Calculated properties

Calculations on CMg<sub>2</sub>OSr in P3m1, No. 156 with SevenNet-l3i5 (machine-learned potential) (remark: without LO-TO splitting) yield a highest-frequency Γ mode without LO–TO splitting of 555 1/cm. With GGA-PBEsol, we obtain for GeO<sub>4</sub>Si in C222<sub>1</sub>, No. 20 ([001] axis strained uniaxially by +2%) (remark: without LO-TO splitting) a highest-frequency Γ mode without LO–TO splitting of 1100 1/cm. With GGA-PBEsol, we obtain for AlAs<sub>4</sub>Ga<sub>3</sub> in Pmm2, No. 25 (remark: without LO-TO splitting) a highest-frequency Γ mode without LO–TO splitting of 363 1/cm. In experiments on CNb (Fm-3m) at ambient pressure, the zone-centre TO phonon is 17 THz (zone-centre optical mode, TO and LO not distinguished). Calculations on rock-salt CNb in Fm-3m, No. 225 (at 1.5 GPa) with GGA-PBEsol (remark: without LO-TO splitting) yield a highest-frequency Γ mode without LO–TO splitting of 548 1/cm. In experiments on KLuS2 (R-3m), the highest zone-centre phonon is 287 cm⁻¹ (single crystal, 300 K, Raman). Calculations on KLuS<sub>2</sub> in R-3m, No. 166 with r²SCAN (remark: without LO-TO splitting) yield a highest-frequency Γ mode without LO–TO splitting of 286 1/cm. Calculations on YAg2 in I4/mmm (+1.5% shear strain between [110] and [001]) with GGA-PBE (remark: without LO-TO splitting) yield a highest-frequency Γ mode without LO–TO splitting of 164 1/cm. Calculations on Ca<sub>2</sub>O<sub>6</sub>ScTa in Pmm2, No. 25 with MACE-MPA-0 (machine-learned potential) (remark: without LO-TO splitting) yield a highest-frequency Γ mode without LO–TO splitting of 794 1/cm. Calculations on a sheet of HfS<sub>2</sub> (biaxial in-plane strain ε = +3%) with PET-OMat-S (machine-learned potential) (remark: without LO-TO splitting) yield a highest-frequency Γ mode without LO–TO splitting of 296 1/cm.